Simulation summary

Calculations on tetragonal ZnP2(001) surface (18.4 Å slab) with PBE yield an electron affinity of 3.52 eV.

With HSE06@PBE, we obtain for a sheet of Cd2AsPSe6 (space group R3) (4 layers) an electron affinity of 4.67 eV.

Calculations on Al2PAs(11-20) surface (space group R3m) (6.0 Å slab) with HSEsol yield an electron affinity of 4.98 eV.

Calculations on a sheet of In2S3 (space group R-3m) (2 layers) with revPBE+D3 yield an electron affinity of 5.62 eV.

Calculations on a nanosheet of SnBiSbSe4 with revPBE (remark: doubtful) yield an electron affinity of 5.19 eV.

Calculations on CdZn4Se3Te2(11-20) surface (space group R3m) (4.2 Å slab) with optB88-vdW yield an electron affinity of 3.05 eV.

Calculations on the (001) surface of rutile HfO2 (space group P42/mnm) (8.0 Å film) with PBE yield an electron affinity of 2.00 eV. In the lab, HfO2 (phase not stated) shows an electron affinity of 2.5 eV.

Calculations on Ga3Al2As4Sb(11-20) surface (space group R3m) (4.1 Å slab) with vdW-DF-cx yield an electron affinity of 3.53 eV.

Calculations on the (11-20) surface of GaAlO3 (space group R-3) (7.4 Å film) with r2SCAN yield an electron affinity of 4.27 eV.

With PBE0@PBE, we obtain for a sheet of GeI2 (space group R-3m) (2 layers) an electron affinity of 3.12 eV.

With HSE06@PBE, we obtain for B3Al2As5(100) surface (space group C2) (8.2 Å slab) an electron affinity of 3.63 eV.

With PBE, we obtain for ZnTe(110) surface (4.4 Å slab) an electron affinity of 3.07 eV. When ZnTe (cubic, F-43m) is measured, the electron affinity is 3.5 eV.

With PBE+D3(BJ), we obtain for a nanosheet of In2SeS (space group R3m) (1 ML) (remark: doubtful) an electron affinity of 4.56 eV.

With PBE, we obtain for Li2TaNbO6(11-20) surface (space group R-3) (7.8 Å slab) an electron affinity of 4.20 eV.

Calculations on a sheet of orthorhombic GeS (space group Pnma) (1 layer) with rev-vdW-DF2 yield an electron affinity of 3.57 eV. Experiment gives GeS (Pnma) an electron affinity of 4.11 eV (photoemission ionisation energy minus band gap).

Calculations on InBP2(11-20) surface (space group P3m1) (7.2 Å slab) with PBEsol yield an electron affinity of 4.31 eV.

With r2SCAN+D3(BJ), we obtain for a nanosheet of Hf4ZrSe10 (space group C2/m) (1 ML) an electron affinity of 4.97 eV.

Calculations on Ge2STe(010) surface (space group Cm) (9.9 Å slab) with HSE03 yield an electron affinity of 4.08 eV.

With HSE06@PBE, we obtain for the (010) surface of monoclinic NaOH (space group P21/m) (15.2 Å film) an electron affinity of 1.29 eV.

With HSE06@PBE, we obtain for CsKH2F4(100) surface (space group I422) (5.9 Å slab) (remark: doubtful: the cells may differ in a second way, such as a distortion that only some of them made, so their differences needn't come from the stated change) an electron affinity of 0.98 eV.

Calculations on vacancy-ordered double perovskite Cs2TeI6(111) surface (20.1 Å slab) with r2SCAN yield an electron affinity of 4.26 eV.

Calculations on In3Ga2P3As2(010) surface (space group Imm2) (4.0 Å slab) with PBE0 yield an electron affinity of 3.02 eV.

With PBEsol, we obtain for Cd3Hg3S3TeSe2(10-10) surface (space group P31m) (12.8 Å slab) an electron affinity of 4.79 eV.

Calculations on the (110) surface of Zn2SiO4 (space group I-42d) (7.5 Å film) with PBEsol yield an electron affinity of 5.33 eV.

With HSE06@PBE, we obtain for a nanosheet of ZrSSe (space group P3m1) (2-layer) an electron affinity of 4.77 eV.

With r2SCAN+rVV10, we obtain for RbPb2AsBr2(11-20) surface (space group P-6m2) (6.4 Å slab) an electron affinity of 3.81 eV.

With PBE+D3(BJ), we obtain for a sheet of tetragonal BiOCl (space group P4/nmm) (3 layers) an electron affinity of 4.81 eV.

With LAK, we obtain for the (110) surface of TiCoBi (space group F-43m) (4.2 Å film) an electron affinity of 3.81 eV.

With PBEsol, we obtain for ilmenite CdTiO3(10-11) surface (13.0 Å slab) an electron affinity of 3.47 eV.

Calculations on a nanosheet of WS2 (space group P6_3/mmc) (1 ML) with PBE+SOC yield an electron affinity of 3.86 eV. When WS2 (R3m) is measured, the electron affinity is 3.62 eV (film, 1 layer, inverse photoemission with UPS).

Calculations on GeSiO4(010) surface (space group Cmmm) (9.2 Å slab) with PBE yield an electron affinity of 5.86 eV.

Calculations on HfZr4O10(100) surface (space group I4/m) (8.0 Å slab) with PBEsol yield an electron affinity of 3.25 eV.